Calculated properties

Compound & Symmetry & Case & Functional & Result & experiment \\
\hline
cubic Ga$_4$SbP$_3$ & P$\bar{4}$3m & - & GW (G0W0@PBE) & calculated smallest direct gap 0.882 eV & - \\
trigonal YScAlN$_3$ & P3m1 & - & r2SCAN meta-GGA & hole mass (harmonic mean over directions) 0.441 m_e & - \\
β-quartz SiO$_2$ & - & - & PBE0@PBE & calculated smallest direct gap 8.333 eV & SiO2 (P42/mnm): optical gap 8.75 eV (single crystal, 290 K, optical absorption threshold) \\
rutile VO$_2$ & - & - & DFT-LDA & elastic constant C33 456.8 GPa; elastic constant C44 141.8 GPa; Poisson's ratio (Hill average) 0.306 & - \\
tetragonal GeSi$_9$ & I$\bar{4}$m2 & in the SnSi$_9$ lattice & DFT (PBEsol) & mean distance to the nearest neighbour 2.397 Å; mean distance from the Ge site to its 4 nearest neighbours 2.425 Å & - \\
monoclinic IrNi$_7$Ge$_2$Si$_6$ & Pm & +3% (001) biaxial strain & r²SCAN+rVV10 & density of states within about 0.4 eV of the Fermi level 0.288 states/eV per atom & - \\
C15 ZrV$_2$ & Fd$\bar{3}$m & -2.4% (001) biaxial strain & PET-OMAD-S (machine-learned potential) & energy relative to the unstrained cell 1.444 meV/atom; mean in-plane stress, positive in tension -1.326 GPa & - \\
WTe$_2$ & - & two-dimensional (2D) nanosheet, uniaxial strain ε$_{yy}$ = +1.6%, y in-plane and ⊥ shortest lattice vector & DFT (PBE) & energy relative to the unstrained cell 2.469 meV/atom; uniaxial stress, positive in tension 1.310 N/m & - \\